r²SCAN predicts that AcBr2I (Cmcm) (+3% uniaxial strain along [010]) has a V/N of 35.5 A^3/atom.
In the lab, unstrained TaO (Fm-3m) shows a volume of 10.50 Å³/atom (diffraction). LDA predicts that tantalum monoxide (TaO) (P4/nmm) ([001] axis strained uniaxially by +2.4%) has a V/N of 11.2 A^3/atom.